First-principles data

[DFT-PBEsol] Ti₆TlB₁₁ (titanium thallium boride) (space group R3̄m): volume per atom = 9.4 Å³ per atom
[DFT-r2SCAN] Sc-Ni-Cu compound ScNi₄Cu (space group F4̄3m): volume per atom = 12.2 Å³ per atom
[DFT-r2SCAN] Cr-Pt compound CrPt₂ (space group I4/mmm): volume per atom = 14.5 Å³ per atom
[DFT-r2SCAN] Ta₂₈O₃₃ (tantalum oxide) (space group Cmmm): volume per atom = 12.6 Å³ per atom
[DFT-r2SCAN] bismuth uranate (Bi₂UO₆) (space group P3̄m1): volume per atom = 13.9 Å³ per atom
[DFT-r2SCAN] Hf-Ru-Rh compound Hf₄Ru₃Rh (space group Im3̄m): volume per atom = 16.9 Å³ per atom
[DFT-r2SCAN] La₃Si₆N₁₁ (space group P4bm): volume per atom = 12.6 Å³ per atom [experimental value: volume = 12.59 Å³/atom (293 K, diffraction)]
[DFT-r2SCAN] BaLu₂S₄ (barium lutetium sulfide) (space group Pnma): volume per atom = 24.7 Å³ per atom [experimental value: volume = 24.44 Å³/atom (293 K, diffraction)]
[DFT-HSE06] SrGe₃SiO₉ (space group P3): volume per atom = 12.4 Å³ per atom
[DFT-r2SCAN] monoclinic WO2 (space group P21/c): volume per atom = 11.1 Å³ per atom [experimental value: volume = 11.09 Å³/atom (diffraction)]
[DFT-r2SCAN] LiBaN (space group P42/mmc): volume per atom = 20.6 Å³ per atom
[DFT-r2SCAN] MgNiIr (space group Imma): volume per atom = 14.4 Å³ per atom
[DFT-PBEsol] AcRhAsO (space group P4/nmm): volume per atom = 18.9 Å³ per atom
[DFT-r2SCAN] ZnBe2O3 (space group Cmc21): volume per atom = 8.2 Å³ per atom
[r²SCAN+rVV10] KLu₂CuSe₄ (potassium lutetium copper selenide) (space group Cmcm): volume per atom = 24.2 Å³ per atom
[r²SCANh] Ag₂₃PbCdO₄(PO₄)₇ (space group P1): volume per atom = 13.8 Å³ per atom